DFT results

Crystal  Symmetry  Case  Functional  Remark  Result  experiment
ordered Si0.5Ge0.5  Pmma, No. 51  -1% (100) biaxial strain  Tersoff (force field)  without LO-TO splitting  top zone-centre optical mode 518 1/cm  Si0.5Ge0.5 (diamond-type random alloy, Fd-3m): highest zone-centre phonon 490 cm⁻¹ (film, 300 K, Raman scattering)
GaAlN2  C2/m  on the lattice of ScAlN2  PBEsol  without LO-TO splitting  top zone-centre optical mode 626 1/cm  -
Hf2TiN3  Immm, No. 71  -  PBEsol  -  length of lattice vector a 3.125 Å; b 4.412 Å; unit-cell edge length c 9.353 Å; volumetric mass density 11.51 g/cm^3; average nearest-neighbor distance 2.193 Å; minimum first-shell distance around Ti 2.194 Å  -
CaCu5-type YCu5  P6/mmm, No. 191  under biaxial strain of -1.5% in the (0001) plane, other dimensions fixed  optB88-vdW  -  calculated band gap E_g 0.00 eV  -
MgPb  P4/mmm, No. 123  under biaxial strain of +3.6% in the (001) plane, other dimensions fixed  LDA  doubtful; without LO-TO splitting  top zone-centre optical mode 152 1/cm  -
InVP2Cl2  Cm, No. 8  -  PBE+D3(BJ)  -  enthalpy of formation -0.43 eV atom⁻¹  -
AgSn2AsBr2  P-6m2  -  PBEsol  -  volumetric mass density 6.122 g/cm^3; average nearest-neighbor distance 2.870 Å; length of lattice vector a 3.972 Å; unit-cell edge length c 11.51 Å; Ag-site bond length averaged over the 6 nearest neighbours 2.871 Å  -
rhombohedral perovskite lanthanum aluminium oxide  -  2 GPa  PBEsol  -  ΔH relative to Imma 0.040 meV atom⁻¹  -
AgTe2Se  I4/mmm  -4.5% uniaxial strain along [001], other dimensions held  r²SCAN  doubtful  strain energy E_s 17.62 meV atom⁻¹  -
SbGe2BiSe5  P3m1  -  PBEsol  doubtful: it includes the strain energy of another functional's geometry  enthalpy of formation -0.28 eV atom⁻¹  -
NbWO5  I4mm, No. 107  in the TiWO5 lattice  PBEsol  -  density of states N(E) averaged over approximately E_F ± 0.2 eV 0.252 states/eV per atom  -
SnSi2  I4/mmm, No. 139  -  GFN1-xTB (tight binding)  -  volume per atom 16.8 Å³ per atom  -